DFT results

Calculations on mercury palladium gold fluoride (Hg2PdAu2F18) (space group P-3, No. 147) with r2SCAN+rVV10 yield a formation energy of -1.30 eV per atom.
With r2SCAN+rVV10, we obtain for ordered Mg0.2Cd0.8O (space group R-3m, No. 166) a calculated band gap of 0.67 eV.
With r²SCAN, we obtain for the (101) surface of NaAgGa2O4 (space group Pc) a surface energy of 1.11 J/m².
With r2SCAN+rVV10, we obtain for Zn4BeS5 (space group I-4m2) a net magnetic moment of 0.00 μB per atom.
Calculations on the Li-Pd-Al compound Li2Pd2Al (space group I4/mmm, No. 139) with GGA-PBEsol yield a formation energy of -0.62 eV per atom.
Calculations on Ga2TaSbO8 (space group Pc, No. 7) with HSE06 yield a calculated band gap of 4.03 eV.
Calculations on lanthanum scandium germanide (LaScGe) (space group P4/nmm, No. 129) with r²SCAN yield a largest atomic moment of 0.51 μB, a magnetisation of 0.26 T, a size of the spin polarisation at Fermi level of 13 % and a lead of parallel spins over the best other order of 30 meV per magnetic atom.
Calculations on CuSiO3 (space group Pmma) with r2SCAN+U+rVV10 yield a largest atomic moment of 0.75 μB, a magnetisation of 0.00 T and a lead of parallel spins over the best other order of -3 meV per magnetic atom.
With r²SCAN, we obtain for gallium ruthenium nitride (Ga15RuN16) (space group Cm, No. 8) a density of 6.20 g/cm³, an energy above competing phases of 107 meV/atom and a cohesive energy of 4.43 eV/atom.
With r²SCAN, we obtain for lithium cadmium indium sulfide (LiCd2InS4) (space group P2/m, No. 10) a density of 4.15 g/cm³, an energy above competing phases of 80 meV/atom and a cohesive energy of 3.13 eV/atom.
With r²SCAN, we obtain for the (0001) surface of Zr4SnC3 (space group P63/mmc) a surface energy of 1.97 J/m².
With r²SCAN, we obtain for the (0 1 0) surface of Tc-Co compound Tc3Co (space group Pmmn, No. 59) a work function of 4.82 eV.
Calculations on the (2 1 1) surface of La3SbTe3 (space group P2_13, No. 198) with r2SCAN+rVV10 (remark: may be polar) yield a surface energy of 0.90 J/m².
Calculations on Ca23ZnSb8(BO3)8 (space group P3, No. 143) with r2SCANh yield a calculated band gap of 1.69 eV.
With HSE06, we obtain for ordered GeSe0.5S0.5 (space group Pmn2_1, No. 31) a calculated band gap of 1.51 eV. As measured, GeSe0.5S0.5 (alloy, Pnma) has a band gap of 1.28 eV (optical absorption).
Calculations on cesium iridium telluride (CsIrTe2) (space group R-3m, No. 166) (elements: metals) with r2SCAN+rVV10 yield an energy of the cheapest swap of two unlike atoms of 2.55 eV.
Calculations on the Mn-Bi compound Mn5Bi (space group P4/nmm, No. 129) with r²SCAN (remark: the magnetic order is undecided) yield a net magnetic moment of 0.00 μB per atom.
Calculations on the (2 2 1) surface of Mg-Ni-Ir-In compound MgNiIrIn (space group F-43m, No. 216) (without spin polarization) with GGA-PBEsol yield a surface energy of 1.57 J/m².
Calculations on Ba4BiAuGa6Se10S6 (space group Pm, No. 6) with r²SCAN yield a net magnetic moment of 0.00 μB per atom.
Calculations on calcium germanide (Ca2Ge3) (space group P2_1/m, No. 11) with r²SCAN yield a density of 4.09 g/cm³, an energy above competing phases of 7 meV/atom, a cohesive energy of 3.79 eV/atom and a states at Fermi level of 0.21 per eV per atom.
Calculations on iron cobalt boride (Fe3Co2B3) (space group I-42m, No. 121) with r²SCAN yield a density of 7.52 g/cm³, an energy above competing phases of 96 meV/atom, a cohesive energy of 5.42 eV/atom and a states at Fermi level of 0.66 per eV per atom.
With r²SCAN, we obtain for the (0 0 1) surface of magnesium zirconium nitride (Mg3Zr4N7) (space group I4/mmm, No. 139) a work function of 2.57 eV.
Calculations on rock-salt ThC (space group Fm-3m) with r2SCAN+rVV10 yield a volume of 19.1 Å³ per atom.
Calculations on ZrIrSb (space group F-43m) with r2SCAN+rVV10 yield a volume of 21.0 Å³ per atom.
Calculations on the (0001) surface of cesium gallium thorium telluride (CsGa3Th3Te3) (space group P-31m, No. 162) with r²SCAN yield a surface energy of 0.21 J/m².
Calculations on the (010) surface of Fe4As5Te3 (space group P1) with r²SCAN yield a surface energy of 0.90 J/m².
With r²SCAN, we obtain for Ag2CdGeSeS3 (space group Pc, No. 7) a formation energy of -0.42 eV per atom.
With r2SCAN+rVV10, we obtain for ordered BeSn0.5Si0.5As2 (space group I-4, No. 82) a net magnetic moment of 0.00 μB per atom.
Calculations on Ag2CuPS4 (space group I-42m) with HSE06 yield a calculated band gap with spin-orbit coupling of 1.69 eV and an energy above competing phases of 56 meV/atom.
With r²SCAN, we obtain for calcium gadolinium oxide (CaGdO2) (space group R-3m, No. 166) a density of 6.76 g/cm³, an energy above competing phases of 110 meV/atom, a cohesive energy of 5.99 eV/atom and a states at Fermi level of 0.27 per eV per atom.
Calculations on LaIr2Ga2 (space group P4/nmm) with r²SCAN yield a density of 11.63 g/cm³, an energy above competing phases of -24 meV/atom, a cohesive energy of 5.59 eV/atom and a states at Fermi level of 0.41 per eV per atom.
With rev-vdW-DF2, we obtain for MoTeSe (space group P-3m1) a density of 7.32 g/cm³ and an energy above competing phases of 27 meV/atom.